First-principles data

Formula & Symmetry & Case & Functional & Remark & Result & experiment \\
\hline
(110) cubic AlAs surface & - & 18.1 Å film & PET-OMAD-S (machine-learned potential) & - & E$_{surf}$ 0.79 J/m2 & - \\
ordered W$_{0.5}$Mo$_{0.5}$ & #12 & Mn substituting for W ($\mathrm{Mn_{W}}$) (next to 4 Mo and 4 W), 1 in 12 & r2SCAN & - & substitution energy 0.46 eV & - \\
OsRuFe$_{6}$C$_{8}$ & #146 & - & PBE & doubtful: the gap is so narrow that the bands may be inverted & CBM effective mass 1.25 m_0 & - \\
(110) zinc-blende CdTe surface & #216 & 11.7 Å film & r2SCAN & - & VBM depth below vacuum 5.54 eV & ionisation energy 5.8 eV ((110) face) \\